Within r2SCAN+rVV10, tetragonal UCdBi2 [P4/mmm, #123] is found to have a Bader partial charge averaged over U sites of 1.34 e, a Bader partial charge averaged over Cd sites of -0.02 e and a Bader partial charge averaged over Bi sites of -0.66 e.
Sr3Sb2O [Cmcm] was studied in r2SCAN+rVV10, where its reflectance (λ = 450 nm) equals 19 %, its reflectance (λ = 550 nm) equals 36 %, its reflectance (λ = 633 nm) equals 38 % and its reflectance (λ = 650 nm) equals 38 %.
Within r²SCAN, tetragonal Ba2Pd4In3Sb [P-4m2, #115] is found to have a Bader partial charge averaged over Ba sites of 1.29 e, a Bader partial charge averaged over Pd sites of -0.82 e, a Bader partial charge averaged over In sites of 0.29 e and a Bader partial charge averaged over Sb sites of -0.18 e.
Within r²SCAN, tetragonal Sr2NiBiN [P4/mmm, #123] is found to have a Bi quadrupolar asymmetry parameter ηQ of 0.00, a size of the Bi NMR quadrupolar coupling CQ of 821 MHz, a position of the highest-frequency peak in the bismuth NQR spectrum of 137 MHz, a Vzz(N) of -3.90 ×10²¹ V/m², a N quadrupolar asymmetry parameter ηQ of 0.00 and a size of the N NMR quadrupolar coupling CQ of 1.93 MHz.
orthorhombic Y3Mg2Ir2PdZn [Amm2, #38] was studied in r²SCAN, where its Re(ε) at 633 nm equals -6.2 and its absorptive part ε2 of the complex permittivity for 633 nm light equals 18.
hexagonal Mg2Ir12P7 [P-6, #174] was studied in r²SCAN, where its shortest Ir–P distance equals 2.23 Å, its shortest Mg–Ir distance equals 2.95 Å and its shortest Mg–P distance equals 2.95 Å.
Within r²SCAN, monoclinic Sr2PdIn2 [C2/m, #12] is found to have a DOS(EF) of 0.53 per eV per atom.
rock-salt HoSe [Fm-3m] was studied in r²SCAN, where its electron occupation of the 5d subshell per holmium atom equals 2.3, its electron occupation of the 4p subshell per selenium atom equals 4.5 and its barycentre of the filled part of the Se 4p band referenced to the Fermi energy equals -5.46 eV.
Within r²SCAN, orthorhombic Sc2Ge3 [Immm, #71] is found to have a 44 component of the elastic stiffness tensor in Voigt notation of 41.4 GPa, a 55 component of the elastic stiffness tensor in Voigt notation of 70.9 GPa and a 66 component of the elastic stiffness tensor in Voigt notation of 40.7 GPa.
Within r²SCAN, tetragonal MgGa2Sn [P4/mmm, #123] is found to have an electron occupation of the 5p subshell per tin atom of 2.7 and a barycentre of the filled part of the Sn 5p band referenced to the Fermi energy of -3.63 eV.
Within r2SCAN+rVV10, CH2ClF [P21] is found to have a band-gap shift per unit pressure of 22.5 meV/GPa, a computed bandgap volume deformation potential αV of -0.21 eV, a computed volume deformation potential of the minimum direct band gap of -0.12 eV and an inverse volume compressibility of 9.5 GPa.
orthorhombic SrLa2Se3 [Immm, #71] was studied in r2SCAN+rVV10, where its avg. Im ε_inter for λ from 800 to 2500 nm equals 6.5.
Within r²SCAN, cubic LiSc5S8 [F-43m, #216] is found to have an electron band mass of 0.69 m_e.
Within r²SCAN, hexagonal LuAuIn [P-62m, #189] is found to have a wavelength of the reflectance dip of 430 nm and a reflectivity at the bottom of the spectral dip of 46 %.
Within r²SCAN, orthorhombic Y6PtAu5 [Immm, #71] is found to have an Y 4d partial density of states at the Fermi level per eV per Y atom of 0.65, a Pt 5d partial density of states at the Fermi level per eV per Pt atom of 0.19 and an Au 5d partial density of states at the Fermi level per eV per Au atom of 0.086.
Within r²SCAN, rhombohedral Na4GaIr3S8 [R-3m, #166] is found to have a shortest Ir–S distance of 2.40 Å, a shortest Ga–S distance of 2.48 Å and a shortest Na–S distance of 2.80 Å.
Within r²SCAN, tetragonal Rh3In [I4/mmm, #139] is found to have a 11 component of the elastic stiffness tensor in Voigt notation of 294 GPa, a 12 component of the elastic stiffness tensor in Voigt notation of 173 GPa, a 13 component of the elastic stiffness tensor in Voigt notation of 175 GPa, a 33 component of the elastic stiffness tensor in Voigt notation of 304 GPa, a 44 component of the elastic stiffness tensor in Voigt notation of 115 GPa and a 66 component of the elastic stiffness tensor in Voigt notation of 99.1 GPa.
TlCeP2Se6 [P21/c] was studied in r2SCAN+rVV10, where its magnetisation μ0M equals 0.044 T.
inverse trirutile Cr2TeO6 was studied in r2SCAN+U, where its electron band mass equals 1.20 m_e.
Within r²SCAN, spinel HgCr2S4 is found to have a hole effective density of states (Nv) at room temperature of 6.3e+20 cm^-3, a VB1–VB2 splitting in the spin channel of the VBM of 0.00 eV and an energy offset to the valence-band maximum of the other spin channel of 0.08 eV.
Within r²SCAN, tetragonal Pd5AlP [P4/mmm, #123] is found to have a B0 of 185 GPa.
tetragonal Ti2RuPd [P4/mmm, #123] was studied in r²SCAN, where its avg. Im ε_inter for λ from 800 to 2500 nm equals 34.
Ba5Pt2In [I4/mcm] was studied in r²SCAN, where its ρλ figure of merit along the worst transport axis equals 63.4 ×10⁻¹⁶ Ω m² and its spin polarization P of the electric current equals 4 %.
Within r²SCAN, tetragonal Ta5RuRh4 [P4/mmm, #123] is found to have a Bader partial charge averaged over Ta sites of 1.11 e, a Bader partial charge averaged over Ru sites of -1.13 e and a Bader partial charge averaged over Rh sites of -1.10 e.
orthorhombic LaPt2Al5 [Immm, #71] was studied in r²SCAN, where its bare intraband plasma frequency ħω_p equals 4.96 eV, its minimum unscreened ħω_p over polarizations equals 4.40 eV, its lowest plasmon energy equals 14.35 eV, its solar absorptance αs (opaque) equals 41 %, its luminous transmittance T_lum for a 10 nm thin film equals 20 % and its energy width ΔE of the hyperbolic window equals 0.00 eV.
monoclinic ZrTiSe3 [C2/m, #12] was studied in HSE06, where its computed bandgap equals 0.00 eV.
Within r2SCAN+U shifted to the HSE06 gap, monoclinic CeTiO3Br [C2/m, #12] is found to have a principal index of refraction at λ = 589 nm with vibration direction 51° from c of 2.04, a refractive index along the b axis at 589 nm of 2.05 and a RI at 589 nm (vibration direction 35° from a) of 2.13.
tetragonal BaFe2P4 [I4/mmm, #139] was studied in r²SCAN, where its Vzz(P) equals -7.83 ×10²¹ V/m² and its P quadrupolar asymmetry parameter ηQ equals 0.97.
Within r²SCAN, Sr2Re6S11 [R-3c] is found to have a size of the Re NMR quadrupolar coupling CQ of 450 MHz and a position of the highest-frequency peak in the rhenium NQR spectrum of 129 MHz.
KNpTiO5 [C2/c] was studied in r²SCAN, where its electron band mass equals 3.80 m_e.
rhombohedral MoS2 was studied in r2SCAN+rVV10, where its 11 component of the elastic stiffness tensor in Voigt notation equals 233 GPa, its 12 component of the elastic stiffness tensor in Voigt notation equals 61.9 GPa, its 13 component of the elastic stiffness tensor in Voigt notation equals 13.1 GPa, its 33 component of the elastic stiffness tensor in Voigt notation equals 44.7 GPa, its 44 component of the elastic stiffness tensor in Voigt notation equals 16.1 GPa and its 14 component of the elastic stiffness tensor in Voigt notation equals 3.8 GPa. Experiment gives it a C33 of 48.3 GPa (extrapolated to the bulk, at room temperature, by Raman spectroscopy of interlayer modes, on thin flakes of 2 to 13 layers) and a C44 of 16.9 GPa (3-layer polytype, Raman interlayer shear modes).
Within r²SCAN, tetragonal TiNbNiAu [P4mm, #99] is found to have an electron occupation of the 5d subshell per gold atom of 9.5 and a barycentre of the filled part of the Au 5d band referenced to the Fermi energy of -5.49 eV.